At the PBEsol level, Li₂ZnSnSTe₃ (Cm, monoclinic) shows an average volume per atom of 27.5 Å³/atom.
According to PBEsol, Cu2GeSSe2 (Cmc21) (+2.4% biaxial strain in the (010) plane) has a minimum optical phonon frequency ω_min at the Γ point (imaginary modes negative) of 54.42 cm-1.
At the OFR2 level, cubic TiS2 (Fd-3m) (-1.5% biaxial strain in the (110) plane) shows a total energy per atom referenced to zero strain of 3.582 meV per atom and a ⟨σ∥⟩ (tension positive) of -1.805 GPa.
According to r2SCAN+D4, Cs4Si2As3P (Cm) (remark: doubtful: it includes the strain energy of another functional's geometry) has a formation energy per atom of -0.60 eV atom⁻¹.
According to HSE06, ZrNbW₂N₄ (Pmm2, orthorhombic) has a calculated electronic band gap of 0.00 eV.
At the LDA level, AsSI (C2/m, monoclinic) shows a minimum optical phonon frequency ω_min at the Γ point (imaginary modes negative) of 22.17 cm-1.
According to PBEsol, Hf₃Mo (Immm, orthorhombic) (in the unit cell of Ti₃Mo) (remark: without LO-TO splitting) has an ω_max(Γ) of 212 cm-1.
According to r2SCAN, AgZn₂GaSe₄ (I-42m, tetragonal) (ε_[110] = -2.4%, uniaxial) has a calculated min. direct gap of 1.259 eV.
At the r2SCAN+rVV10 level, Sn₂OH₂ (C2/m, monoclinic) (remark: without LO-TO splitting) shows an ω_max(Γ) of 1313 cm-1.
At the HSE06 level, SrAgSi3 (I4mm) shows an electronic DOS in a window of about ±0.2 eV centered on the Fermi energy of 0.187 states/eV per atom.
At the r2SCAN+SOC level, Zr₃ScCd₄ (I4mm, tetragonal) shows an electronic DOS in a window of about ±0.2 eV centered on the Fermi energy of 0.511 states/eV per atom.
In the lab, unstrained AgInSe2 (I-42d) shows a highest zone-centre phonon of 219 cm⁻¹ (single crystal, polarised far-infrared reflectivity at room temperature). At the GAM level, tetragonal AgInSe₂ (ε_[110] = -1.5%, uniaxial) (remark: without LO-TO splitting) shows an ω_max(Γ) of 178 cm-1.
At the LDA level, CuSi (Pm-3m, cubic) shows an electronic DOS in a window of about ±0.2 eV centered on the Fermi energy of 0.391 states/eV per atom and an average Fermi velocity of 12.02 10⁵ m/s.
At the rVV10 level, NaHgInBr₆ (P312, trigonal) (remark: doubtful: it includes the strain energy of another functional's geometry) shows a formation energy per atom of -1.08 eV atom⁻¹.
At the LDA level, HfTiAu₂ (P4mm, tetragonal) (biaxial ε∥ = -0.75%, (001) plane) shows an electronic DOS in a window of about ±0.2 eV centered on the Fermi energy of 0.532 states/eV per atom, an average Fermi velocity of 4.363 10⁵ m/s, a total energy per atom referenced to zero strain of 1.171 meV per atom and a ⟨σ∥⟩ (tension positive) of -1.571 GPa.
At the r2SCAN level, RbNbSe₃ (Cmc2₁, orthorhombic) (remark: doubtful: the gap is so narrow that the bands may be crossed or inverted) shows a calculated min. direct gap of 0.091 eV.